First-principles data

NaZnP (P-6m2); PET-MAD-S 1.6 (machine-learned potential) (remark: without LO-TO splitting); maximum zone-center phonon frequency (no LO-TO splitting) 345 cm⁻¹
C (C2/m), -1% uniaxial strain along [100]; HSE06+BSE; refractive index n at 589 nm with electron-hole interaction 2.450; vs expt.: unstrained C (phase not stated): refractive index = 2.42 (at 589 nm, coordination 4)
CaAlSbS (#160); PET-OMat-S (machine-learned potential); min. optical phonon freq. at Γ (imag. as negative) 59.20 cm⁻¹
CS2 (#136), 2 GPa; DFT (LDA); CBM effective mass 0.66 mₑ
CsGeSbCl6 (#149); DFT-HSE06; cell volume per atom 36.3 A^3/atom
CaH2 (Fm-3m); DFT-HSE06; calculated band gap 1.11 eV
In2GaS (Cmcm), -3% biaxial strain in the (010) plane, other dimensions held; PET-OMAD-S (machine-learned potential); energy relative to the unstrained structure 15.21 meV atom⁻¹; mean in-plane normal stress in the tension-positive convention -3.981 GPa
AgMoP2S6 (#13); r2SCAN+rVV10; electronic density of states near the Fermi level (within about 0.4 eV) 0.177 states/eV per atom
Ti8NiCd3 (#123); DFT-r2SCAN; cell volume per atom 17.3 A^3/atom
PdFe15 (#221); DFT-r2SCAN; electronic density of states near the Fermi level (within about 0.4 eV) 0.676 states/eV per atom; spin polarization near the Fermi level -61.27 %; highest spin magnetic moment among all atomic sites 2.824 μ_B
Nb2TaMo (#225); DFT-PBEsol (remark: without LO-TO splitting); maximum zone-center phonon frequency (no LO-TO splitting) 232 cm⁻¹
AgGa5 (I4/mcm); TM (remark: doubtful: it includes the strain energy of another functional's geometry); formation energy from the elements 0.03 eV/atom
PbFBr, sheet, on the lattice of PbFI; DFT-PBEsol; CBM depth below vacuum 4.20 eV
rhombohedral S, 1 GPa; DFT (LDA); cell volume per atom 18.6 A^3/atom; vs expt.: S (R-3) at ambient pressure: volume = 24.10 Å³/atom (diffraction)
Nb4V2Mo3 (P-3m1); DFT-r2SCAN; electronic density of states near the Fermi level (within about 0.2 eV) 1.029 states/eV per atom
SbInF6 (#148), -0.75% (0001) biaxial strain; DFT-r2SCAN; calculated band gap 3.58 eV
monoclinic RbCN (#9), 0.5 GPa; SOGGA; cell volume per atom 25.0 A^3/atom
Y3Pd2Zn4 (#12); PET-OMAD-S (machine-learned potential); formation energy from the elements -0.60 eV/atom
Be2SeS (#115); DFT-r2SCAN; mass per unit volume 3.386 g/cm^3; ⟨dNN⟩ 2.155 angstrom; a-axis lattice constant 3.551 angstrom; c 5.019 angstrom; average nearest-neighbor distance at the 4-coordinate Be site 2.175 angstrom
LaAlP2O6 (#166), 10 GPa; r2SCAN+D4 (remark: doubtful); CBM effective mass 3.63 mₑ
monoclinic KO3Cl (#11); SevenNet-0 (machine-learned potential); cell volume per atom 18.5 A^3/atom; vs expt.: volume = 17.05 Å³/atom (diffraction)
V5Mn4Cu (P4/mmm), at 9 GPa; DFT-r2SCAN; electronic density of states near the Fermi level (within about 0.2 eV) 0.497 states/eV per atom
Hf4ZrSe8Te2 (#156), 4 GPa; DFT-HSE06; electronic density of states near the Fermi level (within about 0.4 eV) 0.123 states/eV per atom
ScPt3Ge (#99); optB88-vdW; cell volume per atom 18.7 A^3/atom
IrIn2BiO8 (Cmmm); SevenNet-l3i5 (machine-learned potential); compression modulus 157 GPa
CaZn (#221); PET-OMAD-S (machine-learned potential); compression modulus 37 GPa
In3Ga4P4As3 (#160); DFT-r2SCAN; cell volume per atom 23.7 A^3/atom
ScOCl (#59); r2SCAN+D3(BJ); cell volume per atom 18.4 A^3/atom
CsAuF4 (P4/mmm); r2SCAN+rVV10; electronic density of states near the Fermi level (within about 0.2 eV) 0.154 states/eV per atom
MnIn2 (#123); DFT-PBEsol; polycrystalline P-wave velocity 4.297 km s⁻¹; isotropic aggregate VS 2.487 km s⁻¹; θD from the mean sound velocity 300.9 K
Heusler TiRu2Al (Fm-3m); DFT-HSE06; electronic density of states near the Fermi level (within about 0.2 eV) 0.619 states/eV per atom; average Fermi velocity 4.491 10⁵ m/s
Pb3CdSe4 (#123), under uniaxial strain of -3% in the [110] direction; DFT-HSE06 (remark: doubtful); calculated minimum vertical band gap 0.612 eV